First-principles data

Task: estimate the DFT-PBE result for iridium disulphide in No. 136.
Answer: D(E) averaged from about 0.2 eV below to about 0.2 eV above EF 0.942 states/eV per atom

Q: What does DFT-r2SCAN give for hcp yttrium?
A: The D(E) averaged from about 0.2 eV below to about 0.2 eV above EF is 1.841 states/eV per atom, the average Fermi velocity is 2.935 10⁵ m/s, the Drude ħω_p (rms average over x, y and z) is 3.928 eV, the basal-plane Drude plasma energy ħω_p is 3.229 eV, the Drude plasma energy ħω_p along the c axis is 5.043 eV and the product of resistivity and electron mean free path, averaged over directions is 10.75 10⁻¹⁶ Ω m².

Task: estimate the optB88-vdW result for beta-brass (ZnCu) in No. 221.
Answer: D(E) averaged from about 0.2 eV below to about 0.2 eV above EF 0.251 states/eV per atom and average Fermi velocity 13.04 10⁵ m/s

Task: estimate the HSE06@PBE result for KTaO3 in Pm-3m (at 6 GPa).
Answer: calculated bandgap energy 4.00 eV
In the lab, KTaO3 (Pm-3m) at ambient pressure shows a band gap of 3.5 eV (powder, diffuse reflectance).

Task: estimate the DFT-PBE result for indium aluminum phosphide (InAlP2) in No. 115.
Answer: atomic volume 23.5 Å³/atom

Task: estimate the PBE+D3(BJ) result for GaAlO3 in R3m.
Answer: atomic volume 10.4 Å³/atom

Task: estimate the DFT-PBEsol result for zincblende indium monoarsenide (pressurized to 4.5 GPa).
Answer: atomic volume 26.3 Å³/atom
In experiments on InAs (F-43m) at ambient pressure, the volume is 27.79 Å³/atom (diffraction).

Task: estimate the r2SCAN+SOC result for intermetallic AuIn2Sn in No. 187 (at the lattice parameters of AuAg2Sn) (remark: doubtful).
Answer: average Fermi velocity 10.99 10⁵ m/s

Task: estimate the DFT-r2SCAN result for fcc calcium metal ((001)-plane biaxial strain: -4.5%).
Answer: in-plane ρ0 × λ (⊥ c) 12.86 10⁻¹⁶ Ω m², ρ × λ parallel to the c axis 13.18 10⁻¹⁶ Ω m², strain energy 12.82 meV atom⁻¹ and avg. in-plane stress (+ = tension) -1.184 GPa

Q: What does PET-OMat-S (machine-learned potential) give for SnMg2SSe2 in No. 107?
A: The lowest optical phonon frequency at Γ (imaginary shown as negative) is -84.82 cm-1.

Task: estimate the PET-OMat-S (machine-learned potential) result for NaCl-type strontium monoselenide.
Answer: directionally averaged lattice thermal conductivity κL at 300 K 12.09 W/mK and average lattice thermal conductivity of the isotopically pure crystal at 300 K 12.81 W/mK

Task: estimate the DFT-PBEsol result for intermetallic Mo3W in No. 225.
Answer: D(E) averaged from about 0.4 eV below to about 0.4 eV above EF 0.586 states/eV per atom, modulus of rigidity (Hill average) 134.8 GPa, modulus of elasticity (Hill average) 350.4 GPa, frequency of the highest optical mode at Γ in the computed cell 228.6 cm-1, ΔE_mix vs. Im-3m Mo and Im-3m W -4.632 meV atom⁻¹ and Hill-averaged Poisson ratio 0.300

Task: estimate the PET-OMat-S (machine-learned potential) result for Ca3GeN in Pm-3m.
Answer: polycrystalline longitudinal elastic wave velocity vl 5.795 km/s, aggregate shear-wave velocity VS 3.479 km/s and Debye characteristic temperature from elastic data 406.2 K

Q: What does DFT-HSE06 give for chalcopyrite CuGaSe2 in I-42d?
A: The calculated bandgap energy is 1.36 eV.
In the lab, it shows a band gap of 1.7 eV (chalcopyrite, 298 K).

Q: What does DFT-PBEsol give for w-BN in P63mc (+3% shear strain between [1-100] and [0001])?
A: The mean nearest-neighbor separation is 1.551 angstrom, the shortest N–neighbor distance in the first coordination shell is 1.549 angstrom and the distance from N to its farthest first-shell neighbor is 1.574 angstrom.

Q: What does DFT-PBEsol give for GaAl2SbP2 in P3m1?
A: The atomic volume is 23.1 Å³/atom.

Task: estimate the DFT-r2SCAN result for intermetallic Ni2AgIn in No. 225.
Answer: D(E) averaged from about 0.2 eV below to about 0.2 eV above EF 0.581 states/eV per atom and average Fermi velocity 5.510 10⁵ m/s

Task: estimate the PET-MAD-S 1.6 (machine-learned potential) result for KCsH2F4 in No. 97 (remark: doubtful: the cell and its end members may not have kept one structure).
Answer: enthalpy of mixing ΔH_mix from the I4/mcm end members KHF2 and CsHF2 33.36 meV atom⁻¹

Q: What does DFT-r2SCAN give for zinc-blende CdS in F-43m (remark: doubtful: it includes the strain energy of another functional's geometry)?
A: The total energy per atom referenced to the wurtzite (B4) structure is 2.32 meV atom⁻¹.

Q: What does DFT (LDA) give for PbH2 in P42/mnm?
A: The atomic volume is 14.0 Å³/atom.

Q: What does DFT-PBEsol give for AlBN2 in P3m1 (-2.4% biaxial strain in the (10-10) plane)?
A: The polycrystalline longitudinal elastic wave velocity vl is 11.39 km/s, the aggregate shear-wave velocity VS is 6.206 km/s and the Debye characteristic temperature from elastic data is 1031 K.

Task: estimate the AM05 result for intermetallic LiLa3 in No. 221.
Answer: D(E) averaged from about 0.4 eV below to about 0.4 eV above EF 1.472 states/eV per atom, modulus of rigidity (Hill average) 8.27 GPa, modulus of elasticity (Hill average) 22.55 GPa, Hill-averaged Poisson ratio 0.363, polycrystalline longitudinal elastic wave velocity vl 2.650 km/s and aggregate shear-wave velocity VS 1.230 km/s

Q: What does DFT-PBEsol give for SnGe in F-43m (-3% biaxial strain in the (001) plane)?
A: The D(E) averaged from about 0.2 eV below to about 0.2 eV above EF is 0.046 states/eV per atom, the modulus of rigidity (Hill average) is 30.97 GPa, the modulus of elasticity (Hill average) is 79.63 GPa, the strain energy is 15.41 meV atom⁻¹, the avg. in-plane stress (+ = tension) is -2.894 GPa and the Hill-averaged Poisson ratio is 0.286.

Task: estimate the DFT-r2SCAN result for Hg4TeS3 in P-43m.
Answer: atomic volume 28.4 Å³/atom